First-principles data

1. tetragonal CsSnClIBr (space group P4/mmm), uniaxial strain ∥ [100]: -2.4%: DFT-r2SCAN calculated direct band gap 0.228 eV
2. rhombohedral ordered Mg₀.₂Zn₀.₈S (space group R3m): r2SCAN+D3(BJ) (remark: doubtful: it includes the strain energy of another functional's geometry) heat of formation -1.13 eV per atom
3. CoNi3Si2 (space group P21/m), +2.4% biaxial strain in the (001) plane: DFT-PBEsol cell length a 5.067 Å, cell parameter along the b axis 3.739 Å, length of lattice vector c 6.859 Å, ρ_calc 7.442 g/cm^3, mean distance to the closest neighbouring atom 2.282 Å, shortest Si–neighbor distance in the first coordination shell 2.246 Å
4. orthorhombic Zn₃SeTe₂ (space group Imm2): DFT-PBEsol lowest ω_opt(Γ) (< 0 if imaginary) 57.49 cm⁻¹
5. rhombohedral Sb: DFT-PBE DOS near EF (about ±0.4 eV) 0.165 states/eV per atom
6. Pb2Nb2O7 (space group Fd-3m), -2.4% biaxial strain in the (001) plane: DFT-PBEsol E(ε) − E(0) 13.68 meV per atom, avg. in-plane stress (+ = tension) -6.628 GPa
7. orthorhombic Pb₂MgSSe₂ (space group Immm), (010) in-plane biaxial strain of +2%: DFT-PBE E(ε) − E(0) 8.514 meV per atom, avg. in-plane stress (+ = tension) 2.361 GPa
8. monoclinic InGa₂Al₃P₆ (space group Cm), uniaxial strain ∥ [001]: -1.6%: DFT-PBEsol V/N 21.0 Å³/atom
9. tetragonal ordered PbCd₁.₅Zn₀.₅Se₃ (space group P4/mmm), under an applied pressure of 0.5 GPa: DFT-r2SCAN ΔV/V -0.842 %
10. hexagonal ordered W₀.₂₅Mo₀.₇₅S₂ (space group P-6m2): GFN1-xTB (tight binding) (remark: doubtful: it relaxed to a cell whose proportions differ from the given one's by over 8%) compression modulus 56 GPa
11. rhombohedral ordered Cd₀.₅Zn₀.₅O (space group R3m): DFT-PBEsol lowest ω_opt(Γ) (< 0 if imaginary) 29.17 cm⁻¹
12. cubic Mn₆AlSi (space group Pm-3), in the Mo₆AlSi lattice: DFT-PBE (remark: doubtful) DOS near EF (about ±0.2 eV) 1.184 states/eV per atom
13. stannite Cu₂CoSiS₄, (001) in-plane biaxial strain of +0.8%: DFT-r2SCAN maximum atom-resolved spin moment 2.358 μ_B, E(ε) − E(0) 0.650 meV per atom, avg. in-plane stress (+ = tension) 0.893 GPa
14. orthorhombic Fe₂PtPd (space group Pmmm): DFT-PBE (remark: doubtful: it includes the strain energy of another functional's geometry) heat of formation -0.13 eV per atom
15. hexagonal ordered Cd₀.₅Mg₀.₅S (space group P-6m2): rev-vdW-DF2 calculated electronic band gap 0.99 eV
16. orthorhombic MoSO₆ (space group Pmn2₁), under an applied pressure of 0.5 GPa: DFT (LDA) V/N 12.4 Å³/atom; vs experiment: MoSO6 (C2/c) at ambient pressure: volume 14.08 Å³/atom (153 K, diffraction)
17. ferroelectric LiNbO3 (space group R3c), started as R3c: DFT-PBEsol E − E(C2/m) -49.48 meV per atom
18. wurtzite LiBr (space group P6₃mc): r2SCAN+D3(BJ) Voigt–Reuss–Hill shear modulus 7.24 GPa, aggregate Young's modulus Y (VRH) 19.65 GPa, C11 32.80 GPa, C12 18.96 GPa, C13 16.88 GPa; vs experiment: LiBr (NaCl structure, Fm-3m): shear modulus 15.02 GPa (polycrystal, 298 K, Voigt-Reuss-Hill average of single-crystal constants, from single-crystal elastic constants), Young's modulus 37.67 GPa (polycrystal, 298 K, Voigt-Reuss-Hill average of single-crystal constants, from single-crystal elastic constants)
19. MgHfS3 (space group P4mm): DFT-PBEsol (remark: doubtful) conduction-band effective mass 0.35 m_0
20. hexagonal RuPt (space group P-6m2), under an applied pressure of 4 GPa: PET-MAD-S 1.6 (machine-learned potential) V/N 14.2 Å³/atom
21. trigonal TiSSe (space group P3m1): PBE+D3(BJ) DOS near EF (about ±0.2 eV) 0.249 states/eV per atom, Fermi-surface average of vF 3.663 10⁵ m/s
22. In5P3As2 (space group R3m): GFN1-xTB (tight binding) V/N 27.1 Å³/atom
23. trigonal RuPt₂Ni₂Si₄ (space group P3m1): DFT-PBE heat of formation -0.26 eV per atom
24. trigonal ordered In₀.₅Al₀.₅N (space group P3m1), uniaxial [0001] strain of -4.5%, laterally clamped: WC E(ε) − E(0) 28.44 meV per atom, uniaxial tensile stress (negative in compression) -15.52 GPa
25. tetragonal PbHfO₃ (space group P4mm): DFT-PBEsol (remark: doubtful) length of lattice vector c 4.173 Å
26. tetragonal La₃In₄Cl (space group I4/mcm), under biaxial strain of -4.5% in the (100) plane, other dimensions fixed: PET-OMat-S (machine-learned potential) E(ε) − E(0) 52.33 meV per atom, avg. in-plane stress (+ = tension) -7.354 GPa
27. trigonal AgIn (space group P3m1): PET-OMat-S (machine-learned potential) V/N 21.8 Å³/atom
28. rhombohedral ordered AgTa₀.₅Nb₀.₅O₃ (space group R3), (0001) in-plane biaxial strain of +1.5%: DFT-PBEsol V/N 12.1 Å³/atom
29. rhombohedral CuNbO₃ (space group R-3c), (0001) in-plane biaxial strain of +2%: SevenNet-l3i5+D3(BJ) (machine-learned potential) E(ε) − E(0) 7.413 meV per atom, avg. in-plane stress (+ = tension) 5.188 GPa
30. Bi₂Te₂S, 2D sheet, uniaxial ε = +2.4% along the shortest lattice translation: DFT-HSE06 electron affinity χ 4.62 eV
31. CaCl₂, 2D sheet, in-plane uniaxial ε = +3%, ⊥ shortest lattice translation, other dimensions kept constant: DFT (LDA) calculated direct band gap 5.806 eV
32. rhombohedral Sr₂Hg₄CdIn (space group R-3m): WC DOS near EF (about ±0.2 eV) 0.432 states/eV per atom